DFT results

Crystal & Space group & Theory & V/N [Å3/atom] & expt. \\
\hline
Ge₂ScSb₃Se₈ & C222 & PET-OMat-S (machine-learned potential) & 26.1 & - \\
Cr & Im-3m & MEAM (force field) & 12.0 & volume 11.99 Å³/atom (diffraction) \\
cubic Cs3AlF6 & Fm-3m & PBEsol & 19.6 & volume 20.26 Å³/atom (diffraction) \\
ZrTiO4 & P21 & PET-OMat-S (machine-learned potential) & 11.0 & - \\